First-principles data

Crystal, Symmetry, Case, Method, Average volume per atom [Å³/atom], experiment
LiReO4, F-43m, -, DFT-r2SCAN, 31.3, LiReO4 (P-1): volume 14.47 Å³/atom (diffraction)
manganese gold germanide MnAuGe, "F-43m, No. 216", -, DFT-r2SCAN, 19.0, -
YFe2AlC, Cmcm, -, DFT-r2SCAN, 14.3, -
manganese rhodium antimonide MnRh3Sb4, "C2/c, No. 15", -, r²SCAN+rVV10, 19.4, -
Cr5B4, Pmmn, -, DFT-r2SCAN, 8.7, -
indium tin oxide In4Sn3O12, "P-1, No. 2", spin-paired calculation, r²SCAN+rVV10, 12.1, -
indium tantalum oxide In2TaO5, "P1, No. 1", -, DFT-r2SCAN, 13.8, -
Fe2Al3, I4/mmm, -, DFT-r2SCAN, 12.4, -
F1 Te1 V1, "P4_2/mmc, No. 131", -, r²SCAN+rVV10, 19.8, -
O1 Rh1 Se1, "P-1, No. 2", -, r²SCAN+rVV10, 14.9, -
Al2NbVTe6, P1, -, r²SCAN+rVV10, 28.8, -
Fe3Au, Pm-3m, -, DFT-r2SCAN, 13.5, -
mercury nickel selenide HgNiSe2, "P-3m1, No. 164", -, r²SCAN+rVV10, 21.2, -
zinc pyrovanadate (Zn2V2O7), "P-1, No. 2", -, DFT-r2SCAN, 12.3, Zn2V2O7 (C2/m): volume 12.71 Å³/atom (diffraction)
ordered Hf4.5Zr2.5GeO16, "P1, No. 1", -, DFT-HSE06, 11.6, -
gallium telluride Ga2Te, "P-3m1, No. 164", spin-paired calculation, r²SCAN+rVV10, 27.1, -